First-principles data

We ran evGW0 from r²SCAN on In2Te2Se in Cc and found that its evGW0 direct band gap is 2.01 eV.
When hafnium carbodiimide in Pbcn is calculated with evGW0 from r²SCAN, the evGW0 direct band gap is 4.93 eV.
We ran evGW0 from r²SCAN on MgZn2S3 in Cmc21 and found that its evGW0 direct band gap is 4.60 eV.
We ran evGW0 from r²SCAN on MgZn3O4 in Pmn21 and found that its evGW0 direct band gap is 4.22 eV. Experimentally, MgZn3O4 (alloy, P63mc) has a band gap of 3.83 eV (film, optical absorption).
We ran evGW0 from r²SCAN on sodium selenate in P21/c and found that its evGW0 direct band gap is 5.14 eV.
When Na5CuI4 in I4/mmm is calculated with evGW0 from r²SCAN, the evGW0 direct band gap is 3.58 eV.
When Ag3SbO4 in P4122 is calculated with evGW0 from r²SCAN, the evGW0 direct band gap is 1.73 eV.
When chalcopyrite magnesium silicon phosphide is calculated with evGW0 from r²SCAN, the evGW0 direct band gap is 2.43 eV. Experiment gives it a band gap of 2.34 eV (chalcopyrite, UV-vis-NIR transmittance).
We ran evGW0 from r²SCAN on ordered Cd0.8Zn0.2Se in R3m and found that its evGW0 direct band gap is 1.87 eV.
When Zn3BeSe4 in P-43m is calculated with evGW0 from r²SCAN, the evGW0 direct band gap is 3.55 eV.
When gallium phosphide is calculated with evGW0 from r²SCAN, the evGW0 direct band gap is 2.99 eV. Measurements on it find a smallest direct gap of 2.78 eV (zincblende, 300 K, at zone centre).
We ran evGW0 from r²SCAN on ordered InSb0.5P0.5 in P-4m2 and found that its evGW0 direct band gap is 0.47 eV.
We ran evGW0 from r²SCAN on chalcopyrite BeSnAs2 and found that its evGW0 direct band gap is 1.78 eV.
When Bi2TeSe2 in Pnma is calculated with evGW0 from r²SCAN, the evGW0 direct band gap is 1.49 eV. In the lab, Bi2TeSe2 (alloy, R-3m) shows a band gap of 0.25 eV (ARPES at 10-80 K).
When Hg2CdTe2S in Cmc21 is calculated with evGW0 from r²SCAN, the evGW0 direct band gap is 0.74 eV.
We ran evGW0 from r²SCAN on AgIn3P2Te2 in P-4m2 and found that its evGW0 direct band gap is 0.79 eV.